1. TaB$_2$ (tantalum diboride) (P6$_3$/mmc): DFT-PBEsol B$_0$ 297 GPa [experiment: TaB2 (AlB2-type hexagonal, P6/mmm): bulk modulus = 336.3 GPa (powder, equation of state from high-pressure X-ray diffraction)]
2. InGaAl₂N₄ (R3m), (0001)-plane biaxial strain: -3.6%: DFT (LDA) calculated band gap 0.89 eV
3. MgHgGe$_2$As$_3$P (P1): HISS calculated direct band gap 1.377 eV, directionally averaged hole effective mass (harmonic mean) 0.200 m₀
4. NaIn2I3 (Immm): DFT (LDA) transverse acoustic velocity v$_T$ in polycrystalline form 1.120 km/s, θ$_D$ from the mean sound velocity 114.4 K